{"formula": "ScZrN₂ (scandium zirconium nitride)", "sg": "P4/mmm", "case": "-1.5% uniaxial strain along [110], other dimensions held", "xc": "r²SCAN", "computed band gap [eV]": 0.00}
{"formula": "MgY₂F₈ (magnesium yttrium fluoride)", "sg": "C2/m", "case": "+1.5% uniaxial strain along [010]", "xc": "LDA", "computed band gap [eV]": 7.13}
{"formula": "Cr₂Pt₄NiPd intermetallic", "sg": "I4/mmm", "xc": "HSE03", "computed band gap [eV]": 0.00}
{"formula": "LiTiNO", "sg": "P-6m2", "xc": "r²SCAN", "computed band gap [eV]": 0.91}
{"formula": "TiGaAl intermetallic", "sg": "P6̄m2", "xc": "HSE", "computed band gap [eV]": 0.00}
{"formula": "Mo₃S₂SeTe₃", "sg": "Cm", "case": "at 4 GPa", "xc": "HSE06+D3(BJ)", "computed band gap [eV]": 0.89}
{"formula": "In₇P₂As₂Sb₃", "sg": "R3m", "case": "-1.2% uniaxial strain along [0001]", "xc": "BEEF-vdW", "computed band gap [eV]": 0.00}
{"formula": "InAl₃AsSb₃", "sg": "Cm", "case": "at 1 GPa", "xc": "QSGW", "computed band gap [eV]": 1.38}
{"formula": "cubic spinel ZnGa₂O₄", "case": "+1.5% uniaxial strain along [110]", "xc": "B1WC", "computed band gap [eV]": 4.01}
{"formula": "α-CdSO₄", "xc": "DD-r²SCANH", "computed band gap [eV]": 7.34}
{"formula": "KCaBiI₆ (potassium calcium bismuth iodide)", "sg": "P312", "case": "-0.8% biaxial strain in the (0001) plane", "xc": "HSE", "computed band gap [eV]": 3.65}
{"formula": "Li₂PtH₆ (lithium platinum hydride)", "sg": "Fm3̄m", "xc": "TPSSh", "computed band gap [eV]": 3.84}
{"formula": "ScTiPd₂ intermetallic", "sg": "P4/mmm", "xc": "GGA-PBEsol", "computed band gap [eV]": 0.00}
{"formula": "AlTaO₄ (aluminum tantalum oxide)", "sg": "Cmmm", "xc": "HSE", "computed band gap [eV]": 3.43}
{"formula": "anti-CdCl2-type Y₂C", "case": "-1.6% biaxial strain in the (0001) plane", "xc": "optB88-vdW", "computed band gap [eV]": 0.00, "experimental value": "unstrained Y2C (R-3m): band gap 0 eV (metallic, no gap)"}
{"formula": "AgHg₂InSe₃S", "sg": "Cm", "xc": "HISS+SOC", "computed band gap [eV]": 0.60}
{"formula": "CsRbHOCl", "sg": "P1", "case": "+1.5% biaxial strain in the (001) plane", "xc": "HSE", "computed band gap [eV]": 4.62}
{"formula": "Pt₂AlGe (platinum aluminum germanide)", "sg": "Pmc2₁", "xc": "r²SCAN", "computed band gap [eV]": 0.00}
{"formula": "Mg₂SiO₄", "sg": "P3̄m1", "case": "+1% biaxial strain in the (0001) plane", "xc": "GW (G0W0 from r²SCAN)", "computed band gap [eV]": 7.75, "experimental value": "unstrained Mg2SiO4 (Pnma): optical gap 8.4 eV (optical absorption and reflectivity)"}
{"formula": "BiAlF6", "sg": "R-3", "case": "at 4 GPa", "xc": "DD-r²SCANH+SOC", "computed band gap [eV]": 8.43}
{"formula": "TiWNi₂Zn₂ intermetallic", "sg": "P3̄m1", "xc": "HSE", "computed band gap [eV]": 0.00}
{"formula": "BaPtH₄ (barium platinum hydride)", "sg": "Immm", "xc": "DD-PBE0", "computed band gap [eV]": 3.30}
{"formula": "Mo₂C (molybdenum carbide)", "sg": "R3̄m", "xc": "HSE", "computed band gap [eV]": 0.00, "experimental value": "Mo2C (phase not stated): band gap 0 eV (a metal, no gap)"}
{"formula": "BaAu₂SiTe₄", "sg": "I222", "xc": "SCAN", "computed band gap [eV]": 0.55}
{"formula": "Na₂BrF", "sg": "P4/mmm", "xc": "TPSSh", "computed band gap [eV]": 5.88}
{"formula": "SnSi7", "sg": "R3", "case": "+3% biaxial strain in the (0001) plane", "xc": "GGA-PBEsol", "computed band gap [eV]": 0.00}
{"formula": "NbTi3C4", "sg": "Cmmm", "xc": "r²SCAN", "computed band gap [eV]": 0.00}
{"formula": "KH₂I", "sg": "Pmmn", "xc": "r²SCAN+D3(BJ)", "computed band gap [eV]": 5.08}
{"formula": "LaZnAl intermetallic", "sg": "Ima2", "xc": "rev-vdW-DF2", "computed band gap [eV]": 0.00}
{"formula": "HfZn₃ intermetallic", "sg": "P6₃/mmc", "xc": "HSE", "computed band gap [eV]": 0.00}
{"formula": "Cu₂Ga₂Se₃Te", "sg": "C2", "case": "+2.4% shear strain between [100] and [010]", "xc": "HSE", "computed band gap [eV]": 1.28}
{"formula": "HgB₂C₈P₈", "sg": "P3̄m1", "xc": "HSE06+D3(BJ)", "computed band gap [eV]": 1.08}